When SbB2O3F3 (space group P-1) is calculated with rev-vdW-DF2, the magnetic moment per atom is 0.00 μB/atom.
When CuSc2O4 (space group P4/mmm) is calculated with r2SCAN meta-GGA, the ΔEf is -2.63 eV per atom.
When YCr2Mo5O12 (space group R3) is calculated with r2SCAN+U (remark: the magnetic order is undecided), the largest atom-resolved magnetic moment is 2.43 μB, the magnetization is 0.00 T and the min(E_non-FM) − EFM is -151 meV per magnetic atom.
We ran r2SCAN meta-GGA on Lu12Mo4Fe18CoAl (space group P-3m1) and found that its calculated bandgap is 0.00 eV.
When ScZr3Fe3RuSn4 (space group Pm) is calculated with r2SCAN meta-GGA, the volumetric mass density is 7.60 g/cm³, the cohesive energy (E_coh) is 4.89 eV per atom and the density of states at the Fermi level is 0.395 per eV per atom.
We ran r2SCAN meta-GGA on BiOsO4 (space group Cmcm) and found that its ΔEf is -1.23 eV per atom.
We ran r2SCAN meta-GGA on K3NaCd2Bi2O (space group Immm) and found that its magnetic moment per atom is 0.00 μB/atom.
We ran HSE06 hybrid DFT on olivine-type BeAl2O4 and found that its calculated bandgap is 8.34 eV. Measurements on it find a band gap of 9.0 eV (single crystal, 300 K, estimate from VUV reflection and luminescence excitation spectra).
When high-pressure orthorhombic WO2 is calculated with r2SCAN meta-GGA, the ΔEf is -2.10 eV per atom. In the lab, WO2 (P21/c) shows a formation enthalpy of -570 kJ/mol (298 K).
When W2MoO7 (space group P1) is calculated with r2SCAN+U+rVV10, the magnetic moment per atom is 0.25 μB/atom.
When ordered TlSbTe0.25S1.75 (space group R3m) is calculated with vdW-DF-cx, the volume per atom is 26.6 Å³/atom.
We ran r2SCAN meta-GGA on Cu2C3S3 (space group P-1) and found that its volume per atom is 14.7 Å³/atom.